Q: What does DFT-HSE06 give for (H3O)NO3 (space group R3)?
A: The calculated direct band gap is 5.84 eV.

Task: estimate the DFT-HSE06 result for rhombohedral Mg3GaN3 (space group R3m, No. 160).
Answer: calculated direct band gap 2.44 eV

Task: estimate the DFT-HSE06 result for beta-SeO2 (space group Pmc21).
Answer: calculated direct band gap 5.45 eV

Q: What does r2SCAN+rVV10 give for tetragonal RbTaOCl4 (space group P4, No. 75)?
A: The magnetic moment is 0.00 μB per atom.

Q: What does r2SCAN+rVV10 give for LiSrBi2I (space group P4/nmm)?
A: The D_calc is 6.92 g/cm³, the decomposition energy (negative if stable) is 17 meV/atom, the cohesive energy per atom is 3.00 eV per atom and the total DOS at the Fermi energy is 0.29 per eV per atom.

Task: estimate the DFT-HSE06 result for orthorhombic LiAuSe (space group Cmme, No. 67).
Answer: calculated VBM–CBM gap 2.43 eV

Q: What does DFT-PBEsol give for trigonal Sc2InTi2N3 (space group P3m1, No. 156)?
A: The calculated VBM–CBM gap is 0.00 eV.

Task: estimate the DFT-HSE06 result for orthorhombic CsHg4P3 (space group Amm2, No. 38).
Answer: calculated VBM–CBM gap 0.17 eV

Q: What does r2SCAN+rVV10 give for monoclinic Tl2SnCl4F2 (space group C2/m, No. 12)?
A: The magnetic moment is 0.00 μB per atom.

Task: estimate the DFT-r2SCAN result for alpha-beryllium sulfate.
Answer: atomic volume 11.6 Å³ per atom
In the lab, it shows a volume of 11.59 Å³/atom (diffraction).

Q: What does DFT-r2SCAN give for tetragonal CsNbMoO6 (space group P41, No. 76)?
A: The magnetic moment is 0.00 μB per atom.

Task: estimate the r2SCAN+rVV10 result for monoclinic vanadium dioxyfluoride (VO2F) (space group Cc, No. 9) (remark: without LO-TO splitting).
Answer: highest-frequency Γ mode without LO–TO splitting 1016 cm-1

Q: What does DFT-r2SCAN give for monoclinic CsAc(CO3)2 (space group C2/c, No. 15)?
A: The magnetic moment is 0.00 μB per atom.

Task: estimate the DD-r2SCANH with spin-orbit coupling result for monoclinic Ca2ZnWO6 (space group P21/c, No. 14).
Answer: calculated VBM–CBM gap 5.34 eV

Q: What does r2SCAN+rVV10 give for hexagonal La2Hg2I (space group P63/mmc, No. 194) (remark: the magnetic order is undecided)?
A: The magnetic moment is 0.13 μB per atom.

Q: What does r2SCAN+rVV10 give for orthorhombic CsAuI2 (space group Pnma, No. 62)?
A: The D_calc is 5.61 g/cm³, the decomposition energy (negative if stable) is 74 meV/atom and the cohesive energy per atom is 2.76 eV per atom.

Task: estimate the DFT-PBE result for cubic K2Au (space group Fm-3m, No. 225) (wavelength: 633, thickness: 10).
Answer: yellowness (b*) 68, metric chroma (C*) 68, flat-surface absorptance averaged over the solar spectrum 63 %, daylight transmission through a film of thickness 10 nm 83 % and width of the photon-energy range with indefinite permittivity 0.00 eV

Q: What does DFT-r2SCAN give for triclinic Li2Ca2(CO3)3 (space group P1, No. 1)?
A: The magnetic moment is 0.00 μB per atom.

Task: estimate the r2SCAN+rVV10 result for 2H-molybdenum sulfide selenide (space group P63mc, No. 186).
Answer: heat of formation -0.86 eV per atom

Q: What does DFT (LDA) give for cubic ScIr3B (space group Pm-3m, No. 221) (compare: mixture)?
A: The DFT-LDA atomic volume is 13.52 Å³ per atom and the LDA formation energy is -0.639 eV per atom.
In experiments on ScIr3B (Pm-3m), the volume is 12.79 Å³/atom (diffraction).

Task: estimate the DFT-r2SCAN result for orthorhombic LiHf2N3 (space group Cmce, No. 64).
Answer: largest principal effective mass of holes 2.016 m₀ and energy separation between the highest and second-highest valence bands at the VBM k-point 0.15 eV

Task: estimate the DFT-PBE result for CaInSn2 (space group P4/mmm).
Answer: calculated VBM–CBM gap 0.00 eV

Q: What does DFT-r2SCAN give for trigonal LuCuSe2 (space group P3m1, No. 156)?
A: The magnetic moment is 0.00 μB per atom.

Q: What does r2SCAN+rVV10 give for Na3PO3S (space group R3c)?
A: The atomic volume is 14.6 Å³ per atom.

Q: What does DFT-PBE give for cubic NaLi2 (space group Fd-3m, No. 227)?
A: The magnetic moment is 0.00 μB per atom.

Task: estimate the r2SCAN, averaged at 300 K result for MgP4 (space group P21/c).
Answer: ⟨m_h*⟩ 0.50 m₀

Q: What does r2SCAN, from the optical spectrum give for cubic perovskite BaNbO3?
A: The Drude plasma frequency is 4.67 eV.

Q: What does an independent-particle absorption spectrum (r2SCAN+rVV10, shifted to HSE06's gap) give for triclinic CuI7 (space group P1, No. 1) (gap: HSE06, wavelength: 589, thickness: 500)?
A: The calculated optical absorption edge minus bandgap is 0.37 eV, the polarization anisotropy of the absorption onset is 0.46 eV, the maximum theoretical power conversion efficiency (PCE) of a solar absorber layer 500 nm thick is 24.4 % and the birefringence Δn at 589 nm is 4.576.

Q: What does DFT-r2SCAN give for LiDyRhBi (space group F-43m)?
A: The heat of formation is -0.75 eV per atom.

Q: What does DFT-PBEsol give for hexagonal Sc2Zr3Si3 (space group P63/mcm, No. 193)?
A: The atomic volume is 18.6 Å³ per atom.

Task: estimate the DFT-r2SCAN result for CaCd2As2 (space group P-3m1).
Answer: magnetic moment 0.00 μB per atom

Task: estimate the r2SCAN+rVV10 result for KLiNiC2 (space group Cm).
Answer: heat of formation 0.11 eV per atom